{"formula": "YSO", "sg": "Cmce", "case": "neutral yttrium monovacancy (V(Y)), 36-atom simulation cell", "xc": "GGA-PBEsol", "remark": "doubtful: it relaxed to a cell whose proportions differ from the given one's by over 8%", "theoretical largest E_g near the Fermi energy [eV]": 1.104, "theoretical HOMO-LUMO energy gap ΔE_HL [eV]": 0.000}
{"formula": "AgLa₃SiSe₇", "sg": "P6₃", "case": "antimony dopant on a selenium site (Sb(Se)) (site 1 of 3), 1 in every 28 substituted", "xc": "HSE06 hybrid DFT", "theoretical largest E_g near the Fermi energy [eV]": 1.260, "theoretical HOMO-LUMO energy gap ΔE_HL [eV]": 0.744, "total spin magnetic moment of the cell [Bohr magnetons]": 1, "maximum local spin moment [Bohr magnetons]": 0.434}
{"formula": "chalcopyrite CuBSe₂", "case": "bismuth dopant on a copper site (Bi(Cu)), 1 in every 10 substituted", "xc": "RS-DDH", "theoretical largest E_g near the Fermi energy [eV]": 1.129, "theoretical HOMO-LUMO energy gap ΔE_HL [eV]": 0.704}
{"formula": "SnCs₂Br₂Cl₄", "sg": "I4/mmm", "case": "selenium dopant on a bromine site (Se(Br)), 1 in every 8 substituted", "xc": "HSE06+SOC", "remark": "doubtful: a hybrid seldom loses a moment, so this one has probably kept a false state from its start", "theoretical largest E_g near the Fermi energy [eV]": 1.983, "theoretical HOMO-LUMO energy gap ΔE_HL [eV]": 1.983, "total spin magnetic moment of the cell [Bohr magnetons]": 0.084, "maximum local spin moment [Bohr magnetons]": 0.046}
{"formula": "RbTaSBr4", "sg": "C2", "case": "neutral Br vacancy (3-fold site), 28-atom cell", "xc": "r2SCAN meta-GGA", "theoretical largest E_g near the Fermi energy [eV]": 1.971, "theoretical HOMO-LUMO energy gap ΔE_HL [eV]": 0.126}
{"formula": "Hg2Zn3S4Se", "sg": "I-4m2", "case": "neutral Se-on-Hg antisite, 30-atom cell", "xc": "HSE06 hybrid DFT", "theoretical largest E_g near the Fermi energy [eV]": 1.706, "theoretical HOMO-LUMO energy gap ΔE_HL [eV]": 1.706}
{"formula": "PbBa₂B₆O₁₂", "sg": "R3̄", "xc": "DD-RSH-CAM", "theoretical largest E_g near the Fermi energy [eV]": 7.147, "theoretical HOMO-LUMO energy gap ΔE_HL [eV]": 7.147}
{"formula": "Al4P2AsSb", "sg": "I-4", "xc": "DFT-LDA", "theoretical largest E_g near the Fermi energy [eV]": 1.087, "theoretical HOMO-LUMO energy gap ΔE_HL [eV]": 1.087}
{"formula": "lanthanum diselenide", "sg": "P2₁/c", "case": "tellurium dopant on a selenium site (Te(Se)) (next to 1 Se), 1 in every 16 substituted", "xc": "r2SCANh", "theoretical largest E_g near the Fermi energy [eV]": 0.761, "theoretical HOMO-LUMO energy gap ΔE_HL [eV]": 0.761, "measured": "LaSe2 (P21/c): band gap = 1.06 eV (film, optical transmission)"}
{"formula": "Al₅GaAs₆", "sg": "C222", "xc": "GW (G0W0 from HSE06)", "theoretical largest E_g near the Fermi energy [eV]": 1.917, "theoretical HOMO-LUMO energy gap ΔE_HL [eV]": 1.917}
{"formula": "Bi₂Ge₃O₉", "sg": "P6₃/m", "case": "selenium dopant on an oxygen site (Se(O)) (next to 1 Ge), 1 in every 18 substituted", "xc": "GGA-PBEsol", "theoretical largest E_g near the Fermi energy [eV]": 2.653, "theoretical HOMO-LUMO energy gap ΔE_HL [eV]": 2.653}
{"formula": "Zn₂Cd₂Se₃Te", "sg": "C2", "case": "arsenic dopant on a tellurium site (As(Te)), 1 in every 4 substituted", "xc": "GGA-PBEsol", "theoretical largest E_g near the Fermi energy [eV]": 0.694, "theoretical HOMO-LUMO energy gap ΔE_HL [eV]": 0.000}
{"formula": "CdRb₂Se₂O₆", "sg": "R3̄m", "xc": "r2SCAN+D4", "theoretical largest E_g near the Fermi energy [eV]": 4.523, "theoretical HOMO-LUMO energy gap ΔE_HL [eV]": 4.523, "measured": "band gap = 4.75 eV (powder, UV-vis diffuse reflectance)"}
{"formula": "yttrium triiodide", "case": "hafnium dopant on an yttrium site (Hf(Y)) in a sheet, 1 in every 8 substituted", "xc": "HSEsol", "theoretical largest E_g near the Fermi energy [eV]": 2.687, "theoretical HOMO-LUMO energy gap ΔE_HL [eV]": 1.148, "total spin magnetic moment of the cell [Bohr magnetons]": 1, "maximum local spin moment [Bohr magnetons]": 0.647}
{"formula": "zinc telluride", "sg": "P6₄22", "case": "mercury dopant on a zinc site (Hg(Zn)), with 3.7% mercury", "xc": "HSE06 hybrid DFT", "theoretical largest E_g near the Fermi energy [eV]": 1.175, "theoretical HOMO-LUMO energy gap ΔE_HL [eV]": 1.175, "measured": "undoped ZnTe (sphalerite, F-43m): band gap = 2.25 eV (at Γ)"}
{"formula": "chalcopyrite CuGaS2", "sg": "I-42d", "case": "Pd substituting for Cu, 1 in 8", "xc": "DD-PBE0", "remark": "doubtful: the run may have ended in a false, metastable or unconverged electronic or spin state", "theoretical largest E_g near the Fermi energy [eV]": 1.013, "theoretical HOMO-LUMO energy gap ΔE_HL [eV]": 0.000, "measured": "undoped CuGaS2 (chalcopyrite, I-42d): band gap = 2.44 eV"}
{"formula": "ZnMgGe₃O₈", "sg": "Cm", "case": "neutral native magnesium interstitial (Mgᵢ), 26-atom simulation cell", "xc": "PBE0", "theoretical largest E_g near the Fermi energy [eV]": 4.139, "theoretical HOMO-LUMO energy gap ΔE_HL [eV]": 4.139}
{"formula": "chalcopyrite silver indium disulfide", "sg": "I4̄2d", "xc": "mBEEF", "theoretical largest E_g near the Fermi energy [eV]": 0.984, "theoretical HOMO-LUMO energy gap ΔE_HL [eV]": 0.984, "measured": "band gap = 1.87 eV (tetragonal chalcopyrite)"}
{"formula": "In4Al4P5Sb3", "sg": "Pm", "case": "neutral Sb-on-P antisite (site 5 of 5), 64-atom cell", "xc": "RS-DDH+SOC", "theoretical largest E_g near the Fermi energy [eV]": 0.686, "theoretical HOMO-LUMO energy gap ΔE_HL [eV]": 0.686}
{"formula": "rock salt tin(II) selenide", "case": "oxygen dopant on a selenium site (O(Se)), 1 in every 27 substituted", "xc": "r2SCAN meta-GGA", "remark": "doubtful: this method may have relaxed the cell to another structure than the given one", "theoretical largest E_g near the Fermi energy [eV]": 0.206, "theoretical HOMO-LUMO energy gap ΔE_HL [eV]": 0.206, "measured": "undoped SnSe (orthorhombic distorted rock salt): band gap = 0.9 eV (300 K, indirect)"}
{"formula": "Al₄Ga₂As₅Sb", "sg": "Cm", "case": "germanium dopant on an arsenic site (Ge(As)) (site 2 of 5), 1 in every 15 substituted", "xc": "AK13", "theoretical largest E_g near the Fermi energy [eV]": 1.691, "theoretical HOMO-LUMO energy gap ΔE_HL [eV]": 0.000}
{"formula": "palladium diselenide", "sg": "P2₁/c", "case": "tellurium dopant on a selenium site (Te(Se)), with 3.12% tellurium", "xc": "HSE06 hybrid DFT", "theoretical largest E_g near the Fermi energy [eV]": 1.099, "theoretical HOMO-LUMO energy gap ΔE_HL [eV]": 1.099, "measured": "undoped PdSe2 (layered pentagonal, Pbca): band gap = 0.49 eV (300 K, photoconductor spectral response)"}
{"formula": "cubic indium digermanate", "xc": "DFT-LDA", "theoretical largest E_g near the Fermi energy [eV]": 1.252, "theoretical HOMO-LUMO energy gap ΔE_HL [eV]": 1.252, "measured": "In2Ge2O7 (C2/m): band gap = 4.43 eV"}
{"formula": "La2Zr2O7", "sg": "Fd-3m", "case": "Fe substituting for Zr, 1 in 8", "xc": "r2SCAN+rVV10", "remark": "doubtful", "theoretical largest E_g near the Fermi energy [eV]": 0.826}